Computed values

Formula; Space group; measured; Theory; Remark; Average volume per atom [Å^3/atom]
rhombohedral PdCuGe4; R-3m, No. 166; -; PET-OMat-S (machine-learned potential); -; 18.0
Y2ScAlN4; R3m; -; GGA-PBE; -; 12.4
monoclinic ordered Sb2Se1.5Te1.5; C2/m, No. 12; -; rev-vdW-DF2; -; 29.9
tetragonal Sr2ZrTiO6; P4/mmm, No. 123; -; SevenNet-0 (machine-learned potential); -; 13.5
Mo3Ru3Co; R3m; -; GGA-PBEsol; -; 13.8
KRb3Ni2O4; Amm2; -; GGA-PBE; -; 23.0
orthorhombic ordered Ge0.25Si0.75; Cmcm, No. 63; -; GGA-PBE; -; 21.2
tetragonal NaLiI6O16; P-4, No. 81; -; AM05; -; 15.4
orthorhombic LaTe2; Pma2, No. 28; LaTe2 (P4/nmm): volume 31.74 Å³/atom (diffraction); MACE-MPA-0 (machine-learned potential); doubtful; 32.1
trigonal Sc6Ga2BAl3N12; P31m, No. 157; -; SevenNet-0 (machine-learned potential); -; 12.2
monoclinic Li4Cd2SiGeO8; C2, No. 5; -; MACE-MPA-0+D3(BJ) (machine-learned potential); -; 12.2
tetragonal Al8SbAs5Bi2; I-42m, No. 121; -; PET-OMAD-S (machine-learned potential); -; 25.6
alpha-Si3N4; P31c; volume 10.49 Å³/atom (diffraction); DFT-LDA; -; 10.3
monoclinic Na2Sb2Te3Se; Pm, No. 6; -; MACE-MPA-0+D3(BJ) (machine-learned potential); -; 28.9
monoclinic HfZr2SnS8; Cm, No. 8; -; PBE+D3(BJ); -; 22.1
cubic ordered BeTe0.75Se0.25; P-43m, No. 215; -; PET-MAD-S 1.6 (machine-learned potential); -; 21.2
trigonal Al5InN6; P31m, No. 157; -; MACE-MPA-0 (machine-learned potential); -; 11.4
cubic TiSiO4; F-43m, No. 216; -; SevenNet-l3i5 (machine-learned potential); -; 21.0
orthorhombic CsPbBr3; Pnma; volume 39.66 Å³/atom (293 K, diffraction); GGA-PBEsol; -; 36.7
orthorhombic LiFe2ZnAs2; Pmma, No. 51; -; MACE-MPA-0 (machine-learned potential); -; 14.5
tetragonal LaCuSbO; P4/nmm, No. 129; -; MACE-MPA-0 (machine-learned potential); -; 20.5
Mg3ZnSO3; Amm2; -; BLYP+D3; -; 11.8
tetragonal ordered Sc0.5Al0.5N; P-4m2, No. 115; -; MACE-MPA-0 (machine-learned potential); -; 12.5
tetragonal Re2WMoO12; P4mm, No. 99; -; MACE-MPA-0 (machine-learned potential); -; 14.0
monoclinic BaPbTiSnO6; Pm, No. 6; -; GGA-PBE; -; 13.9
monoclinic SrHfRu4Si4; C2/m, No. 12; -; PET-MAD-S 1.6 (machine-learned potential); -; 16.3
orthorhombic MoCr2Si6; C222, No. 21; -; GGA-PBE; -; 12.5
rhombohedral ordered Hf0.5Zr0.5Se2; R-3m, No. 166; -; MACE-MPA-0 (machine-learned potential); -; 22.0
orthorhombic GeSc2Se2Te2; Imm2, No. 44; -; PET-MAD-S 1.6 (machine-learned potential); -; 26.8
rhombohedral Ag2Au3Bi; R32, No. 155; -; GGA-PBE; -; 20.2
monoclinic Mo2WGeSi5; Cm, No. 8; -; GGA-PBEsol; -; 13.6
L10 AuAg; P4/mmm; -; MACE-MPA-0 (machine-learned potential); -; 18.0